Calculated properties

PBEsol run on tetragonal Ga₄AuPd₃Ca₂ (space group P4̄m2), neutral Au antisite on the Ca site, 30-atom cell finished: density of states within about 0.4 eV of the Fermi energy = 0.466 states/eV per atom
PBEsol run on Fe2Co5Ni3 (space group P3m1), Mn substituting for Fe (next to 3 Co, 6 Fe and 3 Ni), 16.7% Mn (remark: doubtful) finished: a = 2.455 Å, lattice parameter c = 19.99 Å, mean distance between the dopant and its 12 nearest neighbours = 2.442 Å, volume change per atom = -0.157 %
SevenNet-0 (machine-learned potential) run on LaAlGeO5 (space group C2/c), H substituting for O (3-fold site), 1 in 20 finished: substitution energy = 4.26 eV
PBEsol run on orthorhombic CuSbS (space group Pnma) finished: formation energy from the elements = -0.15 eV per atom
MACE-MPA-0 (machine-learned potential) run on Y2Ir3Rh (space group R-3m), neutral Ir vacancy, 24-atom cell, from the pure elements finished: formation enthalpy = 2.40 eV
HSEsol run on tetragonal Ga₄Zn₃PdBa₂ (space group P4̄m2), neutral Zn vacancy (4-fold site), 30-atom cell finished: density of states within about 0.4 eV of the Fermi energy = 0.421 states/eV per atom
HSE06 run on tetragonal K₂Mg₂AsBi (space group P4mm), Ca-on-Mg substitution, 1 in 8 finished: computed largest E_g near the Fermi energy = 1.223 eV, computed energy gap between occupied and unoccupied states = 1.223 eV
GW (G₀W₀@r²SCAN) run on BeCN₂, (100) surface slab, about 9 Å thick (on the ordered crystal's own axes), with Ge for the outermost C finished: computed lowest direct band-gap energy E_dir = 2.867 eV
GW (G₀W₀@r²SCAN) run on trigonal ZnBe₂BaB₂O₆F₂ (space group P3̄), N-on-O substitution, 5.56% N (remark: doubtful) finished: computed largest E_g near the Fermi energy = 3.928 eV
SCAN run on tetragonal PtNiTa₂Si₂ (space group P4̄m2) finished: density of states within about 0.4 eV of the Fermi energy = 0.836 states/eV per atom
SCAN+rVV10 run on tetragonal Sn₄Ag₃AuBa₂ (space group P4̄m2), neutral Ba vacancy, 30-atom cell finished: density of states within about 0.4 eV of the Fermi energy = 0.475 states/eV per atom
r²SCAN run on tetragonal Pb₂AlHf₅(101) slab (space group I4/mcm), 4.9 Å film finished: workfunction = 4.25 eV
r²SCAN run on monoclinic Pd₂SrBaTe₂ (space group Pc) finished: hole eff. mass (directional harmonic avg.) = 0.450 m₀, energy of mixing ΔE_mix (reference states: BaPdTe and SrPdTe, both in space group I41md) = 6.764 meV atom⁻¹
SOGGA run on orthorhombic CuSbTe (space group Pnma) finished: computed VBM–CBM gap = 0.00 eV
PBEsol run on monoclinic HgCd₄O₅(100) slab (space group C2/m), 9.6 Å film finished: computed VBM–CBM gap = 0.00 eV
revPBE0 run on Rb2CdPb (space group Cmcm), In substituting for Pb, 1 in 8 (remark: doubtful: the result may have an error that comes from the set-up or the analysis) finished: max. atomic spin moment m_s = 0.168 μ_B
r²SCAN run on hexagonal Bi₂RhMg₆(101̄0) slab (space group P6̄2m), 21.1 Å film finished: mean nearest-neighbour distance = 2.788 Å, film thickness measured between the outermost atomic centers = 18.95 Å, minimum interatomic distance = 2.605 Å
HSE06 run on TaNbWMo3 (space group P21/m), (001) surface, 8.5 Å film finished: computed VBM–CBM gap = 0.00 eV
LDA run on rhombohedral ZnYPS (space group R3̄m), isolated sheet, 1 layer (remark: doubtful: it includes the strain energy of another functional's geometry) finished: formation energy from the elements = -1.20 eV per atom
HSE06 run on wolframite-type magnesium molybdate(001) slab, 9.8 Å film finished: electron affinity = 4.37 eV
PBEsol run on tetragonal BiPd₅Mg (space group P4/mmm), neutral Mg vacancy, 28-atom cell finished: density of states within about 0.4 eV of the Fermi energy = 0.632 states/eV per atom
PBEsol run on Pd₄Cr, (001) surface slab, about 8 Å thick, with Ta for the outermost Cr finished: net magnetization = 0.37 μB per atom
MGGAC run on Sn₄HfSSe₉, isolated sheet finished: VBM depth below vacuum = 6.67 eV
LDA run on cubic boron monoarsenide finished: volume per atom = 13.3 Å^3/atom; vs lab value: volume = 13.63 Å³/atom (diffraction)